Simulation summary

| Crystal | Space group | Case | Functional | Remark | Calculated lowest direct band-gap energy E_dir [eV] | experiment |
|---|---|---|---|---|---|---|
| In₂AlP₂Sb (100) | Imm2 | t_film = 4.2 Å | PBEsol | - | 1.369 | - |
| Sb4S3Se3 | Pm | sheet, 1 layer | HSE06+D3(BJ) | - | 1.758 | Sb4S3Se3 (alloy, Pnma): band gap = 1.33 eV (nanostructure, optical absorption) |
| CsLiS (112̄0) | P6₃/mmc | t_film = 4.3 Å | HSE06@PBE | - | 2.936 | - |
| GaAlN₂ | P3m1 | - | HSE06@PBE | - | 3.985 | - |
| InAlP₂ | P3m1 | - | HSE06 | - | 2.490 | Al0.5In0.5P (alloy, F-43m): smallest direct gap = 2.69 eV (film, 5 K) |
| Pb₃S₂Se (110) | I4/mmm | t_film = 11.9 Å | LDA | - | 0.961 | - |
| ZnSe | - | - | HSE06 | - | 2.706 | band gap = 2.7 eV (p-type) |
| thortveitite-type In2Ge2O7 | C2/m | (110) surface, 15.7 Å film | PBE0@PBE | - | 4.311 | bulk In2Ge2O7 (C2/m): band gap = 4.43 eV |
| MoSeTe | P6₃mc | nanosheet, number of layers: 3 | HSE06 | doubtful: the run may have ended in a false, metastable or unconverged electronic or spin state | 0.527 | - |
| Bi₂ScSbSe₂Te₄ | Pm | nanosheet, number of layers: 2 | HSE06 | - | 1.432 | - |
| BaPSe3 | P21/c | (010) surface, 8.1 Å film | PW91 | - | 0.211 | - |
| InTe | P63/mmc | sheet, 3 layers | PW91 | - | 0.800 | InTe (P63/mmc): band gap = 1.8 eV (film, 2 layers, scanning tunnelling spectroscopy) |
| Al₂SeS | R3m | nanosheet, 1 ML | HSE06@PBE | - | 3.496 | - |
| Cd2SSe | R3m | (11-20) surface, 6.3 Å film | HSE06@PBE | - | 2.454 | - |
| Mg₂Si | - | (111) surface slab, approximately 15 Å thick | HSE06@PBE | - | 1.762 | - |
| 2H-WSSe | P6₃mc | nanosheet, number of layers: 3 | HSE06 | - | 0.933 | WSSe (alloy, P63/mmc): optical gap = 1.77 eV (1 layer, micro-photoluminescence peak) |